Calculated properties

In the lab, Ag3PS4 (Pmn21) shows an optical gap of 2.43 eV (at room temperature, by diffuse reflectance). With GW (G₀W₀@PBEsol), we obtain for Ag3PS4 (I-42m) a computed band gap of 1.86 eV.

With MS2, we obtain for TaZn3 (P-6m2) a density of states within about 0.2 eV of the Fermi level of 0.511 states/eV per atom and a mean Fermi velocity of 5.407 10⁵ m/s.

With MS2, we obtain for Sr6SnGeNF (F-43m) (remark: doubtful: it includes the strain energy of another functional's geometry) an energy of formation of -1.13 eV per atom.

Calculations on Ruddlesden-Popper K3Zn2F7 (+0.8% biaxial strain in the (100) plane) with HSE06 yield a computed band gap of 6.58 eV.

Calculations on Y8Si5C (I-4) (-1.2% biaxial strain in the (001) plane) with HSEsol yield a volume of 22.2 Å³ per atom.

Calculations on rocksalt CdO (+1.6% biaxial strain in the (001) plane) with LAK yield an energy relative to the unstrained cell of 3.422 meV/atom and a mean in-plane stress, positive in tension of 2.721 GPa.

Calculations on Ag5Co (P4/mmm) with PBEsol yield a bulk modulus of 130 GPa.

With HSE06, we obtain for Sn2Ge5Si (P3m1) an energy of formation of 0.08 eV per atom.

Experimentally, MgTe (P63mc) has a volume of 32.42 Å³/atom (diffraction). With PBEsol, we obtain for MgTe (F-43m) a volume of 33.4 Å³ per atom.

Calculations on Cu3PSe4 (P-43m) (+1% biaxial strain in the (001) plane) with SevenNet-l3i5 (machine-learned potential) (remark: without LO-TO splitting) yield a top optical phonon of 270 cm⁻¹.

With PET-MAD-S 1.6 (machine-learned potential), we obtain for In4Al2PSb5 (P3m1) an elastic constant C44 of 18.93 GPa, a Poisson's ratio (Hill average) of 0.292, a Vickers hardness (empirical estimate) of 3.495 GPa, a longitudinal speed of sound in a polycrystal of 3.944 km/s, a transverse speed of sound in a polycrystal of 2.136 km/s and an elastic Debye temperature of 224.8 K.

Calculations on K2AgIrCl6 (P-3m1) (+0.5% uniaxial strain along [1-100]) with rSCAN yield a computed band gap of 2.27 eV.

With rVV10, we obtain for HfNbInC (P-3m1) a density of states within about 0.2 eV of the Fermi level of 0.296 states/eV per atom.

Calculations on CaLa2AgAl3Ge2 (Amm2) with PET-OMat-S (machine-learned potential) yield a bulk modulus of 63 GPa.

Calculations on TaZrN2 (Pmc2_1) with PBEsol yield a lowest optical phonon at the zone centre (negative if imaginary) of 96.68 cm⁻¹.

Calculations on Zn3Al (C2/m) (+2% biaxial strain in the (010) plane) with PBEsol (remark: without LO-TO splitting) yield a top optical phonon of 264 cm⁻¹.

Calculations on Ni2SiO4 (Fd-3m) (+3% biaxial strain in the (111) plane) with PET-OMat-S (machine-learned potential) yield an energy relative to the unstrained cell of 18.65 meV/atom and a mean in-plane stress, positive in tension of 10.06 GPa.

Calculations on LaMn2Ge2N (Cmmm) (+1% biaxial strain in the (001) plane) with HSE06 (remark: doubtful: this method may have relaxed the cell to another structure than the given one) yield a net moment of 0.11 μB per atom.

Calculations on LaYSnSe (R3m) with PET-MAD-S 1.6 (machine-learned potential) yield a bulk modulus of 58 GPa.

With r²SCAN, we obtain for MgY2Rh2 (Immm) a lattice constant a of 4.215 Å, a lattice constant b of 5.956 Å, a lattice constant c of 8.291 Å, a density of 6.510 g/cm³, a mean distance to the nearest neighbour of 2.771 Å and a shortest distance from Rh to its first shell of neighbours of 2.653 Å.

Calculations on Cd2SPo (I-42d) with PBEsol yield an energy of formation of -0.38 eV per atom.

Calculations on BaCaBeSb2 (Cmc21) (-0.8% biaxial strain in the (100) plane) with PET-OMat-S (machine-learned potential) (remark: without LO-TO splitting) yield a top optical phonon of 350 cm⁻¹.

With PBEsol, we obtain for SrNiPtZn2 (Cmcm) a shear modulus (Hill average) of 30.70 GPa, a Young's modulus (Hill average) of 83.06 GPa, a Poisson's ratio (Hill average) of 0.353, a longitudinal speed of sound in a polycrystal of 3.948 km/s, a transverse speed of sound in a polycrystal of 1.883 km/s and an elastic Debye temperature of 240.1 K.

Calculations on SnMoS4 (Amm2) with r²SCAN+D3(BJ) yield a density of 4.518 g/cm³, a mean distance to the nearest neighbour of 2.450 Å, a lattice constant a of 3.382 Å, a lattice constant b of 12.12 Å, a lattice constant c of 6.151 Å and a mean distance from the Sn site to its 6 nearest neighbours of 2.625 Å.